DFT results

According to GGA-PBEsol, N4Nb2TaTi (P3m1) (on the lattice of ZrTaNb2N4) has a calculated band gap of 0.00 eV.
At the rev-vdW-DF2 level, SnPbBr4 (P2/m) (+5.4% shear strain between [010] and [001]) shows a strain energy E_s of 3.284 meV per atom and a shear component of the stress tensor of 0.566 GPa.
At the GGA-PBE level, CoCu2In (P4/mmm) shows a mean atomic volume of 13.7 Å3/atom.
At the GGA-PBE level, Ag2GeZn (Fm-3m) shows a ΔH_f of 0.14 eV/atom.
According to PET-OMat-S+D3(BJ) (machine-learned potential), MoS2Se2W (P-6m2) (+3% biaxial strain in the (0001) plane, other dimensions held) (remark: without LO-TO splitting) has an ω_max(Γ) of 438 1/cm.
In experiments on MgO3Zn2 (alloy, P63mc), the band gap is 3.99 eV (film, optical transmission). According to GW (G0W0@PBE), MgO3Zn2 (P-3m1) has a calculated min. direct gap of 3.107 eV.
According to DFT-LDA, Hg2Cd (I4/mmm) (remark: doubtful) has an average band velocity magnitude at E_F of 11.10 10⁵ m/s.
According to GGA-PBE, LaY3O6 (R3) has a hole eff. mass (directional harmonic avg.) of 1.765 mₑ.
According to GGA-PBE, Li2NbO6Ta (Pmm2) (remark: doubtful) has an electron band mass of 0.51 mₑ.
At the GGA-PBE level, FePtNi2 (P3m1) shows a DOS within ~0.2 eV of E_F of 1.201 states/eV per atom, an average band velocity magnitude at E_F of 2.569 10⁵ m/s, a spin polarization P close to the Fermi level of -69.25 %, a largest single-site spin moment (m_max) of 2.807 μ_B, a Drude ħω_p (rms average over x, y and z) of 5.569 eV and a basal-plane Drude plasma energy ħω_p of 6.189 eV.
According to PBE+D4, In2NP (P-6m2) (remark: doubtful: it includes the strain energy of another functional's geometry) has a ΔH_f of 0.68 eV/atom.
According to HSEsol, Li2ThN2 (P-3) (at 3 GPa) has a calculated band gap of 3.16 eV.
According to DFT-LDA, Al3As3Mn6Ta (P-6m2) has a calculated band gap of 0.00 eV.
According to MACE-MPA-0 (machine-learned potential), COZr2 (P4/mmm) has a min. optical phonon freq. at Γ (imag. as negative) of 148.5 1/cm.
According to GGA-PBEsol, HfNb2VO8 (Cmmm) (-0.8% uniaxial strain along [001]) has a mean atomic volume of 11.4 Å3/atom.
At the GGA-PBE level, Cl3NaTl (Fm-3m) shows a hole eff. mass (directional harmonic avg.) of 0.582 mₑ.